Calculated properties

aluminium monotelluride (AlTe) [R3m] by PBEsol+D3(BJ) → mean atomic volume 28.8 Å³/atom
Sr-Ag-Bi compound SrAgBi [P6₃mc] by DFT-HSE06 → mean atomic volume 30.3 Å³/atom; vs experiment: SrAgBi (P63/mmc): volume 29.10 Å³/atom (diffraction)
Be1 C1 N2 [I-4m2], pressurized to 10 GPa by DFT-HSE06 → mean atomic volume 8.8 Å³/atom
Sc-Pt-Pd-In compound ScPtPdIn [F-43m] by DFT-PBEsol → mean atomic volume 17.1 Å³/atom
δ-Pd₂Al₃ by DFT (LDA) → mean atomic volume 15.5 Å³/atom
CuPt4 [I4/m] by DFT-PBEsol → mean atomic volume 14.4 Å³/atom
Cu3Au-type ZnPt₃ by TM → mean atomic volume 14.5 Å³/atom; vs experiment: volume 14.75 Å³/atom (diffraction)
Cs2NaInI4 [P2/m] by MACE-MPA-0 (machine-learned potential) → mean atomic volume 49.2 Å³/atom